monoclinic HfNb5N6 (hafnium niobium nitride) in C2/m, uniaxially strained by -1.5% along [100] | DFT-PBE | atomic volume 11.0 Å³ per atom
cubic Fe-Al compound FeAl in Pm-3m, +1.2% isotropic strain within the (001) plane | MEAM (force field) | atomic volume 12.5 Å³ per atom [observed: unstrained FeAl (Pm-3m): volume = 12.32 Å³/atom (diffraction)]
Au4Li in R-3m, -1.5% biaxial strain in the (0001) plane | DFT-PBE | D(E) averaged from about 0.2 eV below to about 0.2 eV above EF 0.274 states/eV per atom | strain energy 3.245 meV/atom | average in-plane stress (σxx + σyy)/2 (tensile > 0) -2.025 GPa
Be2GaN2Cl in P-6m2 | HSE06@PBE | computed band gap Eg 2.08 eV
orthorhombic Ni3Mn2O7 (nickel manganese oxide) in Cmc21 | DFT-r2SCAN | maximum local spin moment 3.180 Bohr magnetons
tetragonal CsGeI2Br in P4/mmm | DFT-r2SCAN | E_form -1.13 eV atom⁻¹
trigonal ordered Cd0.5Zn0.5S0.5Se0.5 in P3m1, fixed HgZnSSe cell | DFT (LDA) | computed band gap Eg 0.54 eV [observed: Cd0.5Zn0.5S0.5Se0.5 (wurtzite, P63mc): band gap = 2.45 eV (film, 300 K, optical transmission)]
W3MoS8 in Imm2, +0.75% biaxial strain in the (010) plane | GFN1-xTB (tight binding) | conduction-band effective mass 0.76 m_e
monoclinic ordered Ga0.625Al0.375N in Cm, +2.4% isotropic strain within the (001) plane | DFT (LDA) | hole eff. mass (directional harmonic avg.) 0.488 m_e
tetragonal HgZnSiSe2S2 in P-4 | DFT-PBEsol | computed smallest direct gap 1.397 eV
hexagonal BN in P-6m2 | r²SCAN+rVV10 | minimum optical phonon frequency ω_min at the Γ point (imaginary modes negative) 55.05 cm-1
WCrB8 in C2/m, +2.4% biaxial strain in the (001) plane | DFT-PBE | length of lattice vector a 7.654 angstrom | length of lattice vector b 2.996 angstrom | cell parameter along the c axis 7.374 angstrom | mass density 6.400 g cm⁻³ | mean nearest-neighbour distance 1.855 angstrom | smallest first-neighbour distance of boron 1.767 angstrom
6H-ZnS in P63mc, started as P63mc (form 2) | DFT-r2SCAN | atomic volume 19.6 Å³ per atom [observed: ZnS (10-layer polytype, P63mc): volume = 19.76 Å³/atom (diffraction)]
orthorhombic HfSnGe2O8 in Cmm2, -1.2% isotropic strain within the (010) plane | DFT (LDA) | hole eff. mass (directional harmonic avg.) 1.653 m_e
defect chalcopyrite HgGa2S4 in I-4 | SCAN (remark: doubtful: it includes the strain energy of another functional's geometry) | E_form -0.64 eV atom⁻¹
orthorhombic CaZnAsI in Pmm2 | DFT-PBE | conduction-band effective mass 0.22 m_e
cubic Li-Cr-Ru compound LiCrRu2 in Fm-3m, -1% isotropic strain within the (001) plane | WC | D(E) averaged from about 0.2 eV below to about 0.2 eV above EF 0.805 states/eV per atom | Fermi velocity averaged over the Fermi surface 3.489 10⁵ m/s
tetragonal ordered Hf0.5Zr0.5N in P4/mmm | DFT-r2SCAN | bulk modulus B0 276 GPa
Cu4InGa3O8 in P-3m1, +2% biaxial strain in the (10-10) plane, other dimensions held | DFT-PBEsol | strain energy 11.41 meV/atom | average in-plane stress (σxx + σyy)/2 (tensile > 0) 7.888 GPa
tetragonal Ca2TiMnO6 (calcium titanium manganese oxide) in P4/mmm | DFT-PBEsol (remark: not the ground state) | maximum local spin moment 2.566 Bohr magnetons
C15 HfZn2 in Fd-3m, [001], [110] shear strain component = +3% | DFT-PBEsol | D(E) averaged from about 0.2 eV below to about 0.2 eV above EF 1.115 states/eV per atom | strain energy 2.831 meV/atom | shear component of the stress tensor 1.974 GPa
TaMnFe4 in P-6m2 | DFT-PBE | E_form -0.09 eV atom⁻¹
rhombohedral GaBP2 in R3m | DFT-PBEsol | second-order elastic constant C33 281.8 GPa | second-order elastic constant C44 73.50 GPa | Poisson's ratio (Voigt–Reuss–Hill average) 0.208 | empirical-model Hv 12.18 GPa | aggregate compressional wave velocity VP 7.603 km s⁻¹ | transverse acoustic velocity vT in polycrystalline form 4.616 km s⁻¹
rhombohedral ordered Cd0.5Zn0.5Te in R3m, -2.25% biaxial strain parallel to (0001), zero out-of-plane strain | MACE-MPA-0 (machine-learned potential) (remark: without LO-TO splitting) | maximum zone-center phonon frequency (no LO-TO splitting) 168 cm-1